At the SevenNet-0 (machine-learned potential) level, Mo2Co in Fm-3m (remark: without LO-TO splitting) shows an ω_max(Γ) of 150 1/cm.

At the PBE+U level, AuV3O8 in P21/m shows a V/N of 13.1 Å3/atom.

According to DFT (PBEsol), K4BeAs2 in R-3m has a calculated smallest valence-to-conduction band gap at the same k-point of 0.949 eV.

According to DFT (PBE), As1 Co2 Cu2 Sb1 in P4mm (+1.5% uniaxial strain along [110]) has a D(E) averaged from about 0.2 eV below to about 0.2 eV above E_F of 0.754 states/eV per atom, an electron spin polarization in an energy window around E_F of 21.01 %, a highest spin magnetic moment among all atomic sites of 0.296 μ_B, a strain energy per atom of 0.994 meV/atom and a uniaxial normal stress (compression negative) of 1.624 GPa.

According to DFT (PBE), BaO in Fm-3m (on the lattice of SrO) (remark: doubtful) has a static ε_r of 34.7. As measured, unstrained BaO (rocksalt, Fm-3m) has a static permittivity of 34.

At the SevenNet-l3i5 (machine-learned potential) level, C1 Mg2 Na2 S1 in P4mm (-1.5% biaxial strain in the (001) plane) shows a V/N of 17.6 Å3/atom.

At the DFT (r2SCAN) level, F12 K2 Mn3 Zr1 in R3̄m shows a highest spin magnetic moment among all atomic sites of 4.610 μ_B.

According to EAM (force field), Ag2 Al3 Co1 in P3m1 (-2% uniaxial strain along [1-100]) (remark: doubtful: it relaxed to a cell whose proportions differ from the given one's by over 8%) has a strain energy per atom of 2.398 meV/atom and a uniaxial normal stress (compression negative) of -2.425 GPa.

At the DFT (PBEsol) level, C2 Mo1 Zr1 in R3̄m shows a D(E) averaged from about 0.2 eV below to about 0.2 eV above E_F of 0.329 states/eV per atom and a ⟨v_F⟩ of 4.896 10⁵ m/s.

According to PET-OMAD-S (machine-learned potential), CdHgZn6S8 in P3m1 has a formation energy of -0.70 eV/atom.

According to DFT (PBEsol), chalcopyrite-type zinc tin phosphide (+0.8% biaxial strain in the (100) plane) has a length of lattice vector c of 11.37 Å, a mass density of 4.545 g/cm^3, an avg. NN distance r_NN of 2.408 Å, a minimum first-shell distance around Sn of 2.523 Å, a longest Sn bond length in the first coordination shell of 2.524 Å and a strain component in the direction normal to (100) of -0.817 %. Experiment gives unstrained ZnSnP2 (chalcopyrite, I-42d) a = 5.65, c = 11.3 Å (298 K) and a density of 4.52 g/cm³ (298 K, X-ray).

According to r²SCAN+D4, Cd2 S3 Zn1 in Imm2 (at 1.5 GPa) has a V/N of 22.5 Å3/atom.

According to WC, B2AsSb in P3m1 has a V/N of 16.1 Å3/atom.

At the r²SCAN+rVV10 level, PbSb4Te7 in P-3m1 shows a V/N of 32.9 Å3/atom.

At the DFT (PBE) level, layered perovskite cesium antimony bromide (-1% uniaxial strain along [1-100]) (remark: without LO-TO splitting) shows an ω_max(Γ) of 198 1/cm. When unstrained Cs3Sb2Br9 (layered vacancy-ordered perovskite, P-3m1) is measured, the highest zone-centre phonon is 210 cm⁻¹ (powder, 300 K, Raman spectroscopy).

According to DFT (PBE), Al1 Ga4 In1 N6 in Cm (+0.75% shear strain between [100] and [010]) has an electron effective mass m* of 0.16 mₑ.

At the DFT (PBE) level, Ba1 O6 Sr1 Zr2 in Pmm2 (-1.5% biaxial strain in the (001) plane) (remark: doubtful) shows a hole conductivity effective mass (directional harmonic mean) of 2.064 mₑ.

At the DFT (PBE) level, Al1 O6 Rb6 Sc1 in Cm (on the lattice of Rb6GaAlO6) shows an avg. NN distance r_NN of 2.269 Å and an average of the 4 shortest interatomic distances from the Sc site of 2.002 Å.

According to SevenNet-l3i5 (machine-learned potential), Li3 S1 Te3 V1 in R3m has a second-order elastic constant C44 of 5.91 GPa.

At the DFT (PBEsol) level, InAlPAs in Pmm2 (+3.6% shear strain between [100] and [010]) shows an electron effective mass m* of 0.10 mₑ.

According to DFT (PBE), Ga1 In1 N2 in P3m1 has a unit-cell edge length a of 3.398 Å, a length of lattice vector c of 5.562 Å, a mass density of 6.346 g/cm^3, an avg. NN distance r_NN of 2.017 Å, a minimum first-shell distance around Ga of 1.946 Å and a longest Ga bond length in the first coordination shell of 2.051 Å.

At the GLLB-SC level, Ba3 O9 Ti2 Zr1 in Pmm2 (+3.6% biaxial strain in the (001) plane) shows a calculated smallest valence-to-conduction band gap at the same k-point of 4.267 eV.

At the DFT-LDA level, Co in Fm-3m shows a ⟨v_F⟩ of 3.436 10⁵ m/s, a G_VRH of 124.2 GPa, a highest spin magnetic moment among all atomic sites of 1.512 μ_B, a total energy relative to the hexagonal close-packed (A3) phase of 24.10 meV/atom, a transverse wave speed c_T in a polycrystalline solid of 3.568 km/s and a θ_D from the mean sound velocity of 549.8 K. In the lab, it shows a Debye temperature of 410 K (cubic). In the lab, Co (P63/mmc) shows a shear modulus of 75 GPa and a transverse speed of sound of 3.049 km/s (298 K). In the lab, Co (cubic close-packed (fcc), nanocrystalline, Fm-3m) shows an ordered moment of 1.8 μB (film, 21.6 nm, for Co, 300 K, SQUID magnetometry).

At the DFT (PBEsol) level, karelianite (vanadium sesquioxide) (at 2 GPa) shows a total magnetic moment per atom of 0.43 μ_B/atom.